TiSmGe (P4/nmm)
functional: DFT-r2SCAN
volume: 22.0 Å³/atom
lab value: volume = 21.45 Å³/atom (diffraction)

Au4Mg7Ca3 (C2/m)
functional: DFT-r2SCAN
volume: 22.8 Å³/atom

Sc2Mg (C2/m)
functional: DFT-r2SCAN
volume: 24.3 Å³/atom

BaRhIn5 (P4/mmm)
functional: DFT-r2SCAN
volume: 25.9 Å³/atom